Computed values

C40 chromium disilicide in P6₂22, No. 180, under uniaxial strain of +1% in the [0001] direction, other dimensions fixed | vdW-DF-C09 | computed lowest direct band-gap energy E_dir: 0.563 eV; vs observed: unstrained CrSi2 (P6222): smallest direct gap = 0.67 eV (optical absorption)
Sn₂H₂Cl₄ in P2₁/c, No. 14, (001)-plane biaxial strain: +2% | PBE0 | computed lowest direct band-gap energy E_dir: 5.096 eV
B-Ta2O5 in C2/c, -1% biaxial strain in the (100) plane | BEEF-vdW | computed lowest direct band-gap energy E_dir: 3.445 eV; vs observed: unstrained Ta2O5 (Amm2): band gap = 4.0 eV (powder, diffuse reflectance)
Cs₂GeCl₅Br in I4mm, No. 107, ε_[001] = -1.5%, uniaxial | HSE | computed lowest direct band-gap energy E_dir: 3.252 eV | energy relative to the unstrained structure: 0.261 meV per atom | σ_uniaxial (tensile > 0): -0.143 GPa
H-type lanthanum pyrosilicate, ε_[010] = +1.5%, uniaxial | DD-RSH-CAM | computed lowest direct band-gap energy E_dir: 8.558 eV
La₃Ag₃Bi₄ intermetallic in I-43d, No. 220 | GW (G0W0 from r2SCAN) | computed lowest direct band-gap energy E_dir: 1.042 eV
ordered Cd₀.₂₅Zn₀.₇₅Se₀.₂₅Te₀.₇₅ in Amm2, No. 38 | GGA-PBEsol | computed lowest direct band-gap energy E_dir: 0.232 eV
Zr2GeSiO8 in I-4 | r²SCAN | computed lowest direct band-gap energy E_dir: 4.819 eV